| Formula | Symmetry | Functional | Remark | Result | experiment |
|---|---|---|---|---|---|
| La11InGa20O48 | F222, #22 | DFT-HSE06 | - | calculated smallest direct band-gap energy Eg,dir 4.62 eV; calculated band gap with SOC 4.61 eV; calculated density 6.30 g/cc; energy above the lowest-energy combination of other phases 10 meV per atom | - |
| Cs2TaI6 | Fm-3m | DFT-HSE06 | - | calculated smallest direct band-gap energy Eg,dir 1.26 eV | - |
| Mg2HgS3 | Fdd2, #43 | r2SCANh | - | calculated smallest direct band-gap energy Eg,dir 2.79 eV; calculated band gap with SOC 2.78 eV; calculated density 4.06 g/cc; energy above the lowest-energy combination of other phases 32 meV per atom | - |
| BaSiO3 | R-3m, #166 | DFT-HSE06 | - | calculated smallest direct band-gap energy Eg,dir 5.59 eV | - |
| Ba3(BO3)As | P63/mmc, #194 | HSEsol | - | calculated smallest direct band-gap energy Eg,dir 2.38 eV; calculated density 5.09 g/cc; energy above the lowest-energy combination of other phases -38 meV per atom | - |
| SrLa2Sc2O7 | I4/mmm, #139 | DFT-HSE06 | - | calculated smallest direct band-gap energy Eg,dir 5.06 eV | - |
| Pr2Sn2O7 pyrochlore | - | DFT-HSE06 | 4f levels left out | calculated smallest direct band-gap energy Eg,dir 4.39 eV; calculated band gap with SOC 4.38 eV | - |
| PbAs2O6 | P-31m, #162 | DFT-HSE06 | - | calculated smallest direct band-gap energy Eg,dir 4.24 eV | - |
| K2TeO3 | P-3, #147 | DFT-HSE06 | - | calculated smallest direct band-gap energy Eg,dir 4.98 eV; calculated band gap with SOC 4.76 eV | - |
| TcSi23O48 | P1, #1 | DFT-HSE06 | - | calculated smallest direct band-gap energy Eg,dir 2.85 eV | - |
| Hg3BeSe4 | I-42m, #121 | DFT-HSE06 | - | calculated smallest direct band-gap energy Eg,dir 0.76 eV; calculated band gap with SOC 0.64 eV; calculated density 7.49 g/cc; energy above the lowest-energy combination of other phases 29 meV per atom | - |
| AgCuCdSnSe4 | I-4, #82 | DFT-HSE06 | - | calculated smallest direct band-gap energy Eg,dir 0.61 eV; calculated band gap with SOC 0.52 eV | - |
| monoclinic As2Se3 | P21/c | DFT-HSE06 | - | calculated smallest direct band-gap energy Eg,dir 2.25 eV | As2Se3 (phase not stated): smallest direct gap 2.0 eV (single crystal, 300 K, optical absorption) |
| Bi3SbO7 | P-1, #2 | DFT-HSE06 | - | calculated smallest direct band-gap energy Eg,dir 3.73 eV; calculated density 8.61 g/cc; energy above the lowest-energy combination of other phases -12 meV per atom | band gap 2.71 eV (powder, UV-vis diffuse reflectance) |
| AgAlP2S6 | Fdd2, #43 | DFT-HSE06 | - | calculated smallest direct band-gap energy Eg,dir 3.15 eV; calculated band gap with SOC 3.13 eV | - |
| Li2FeW2O8 | P-1 | DFT-HSE06 | - | calculated smallest direct band-gap energy Eg,dir 2.49 eV; calculated band gap with SOC 2.43 eV | - |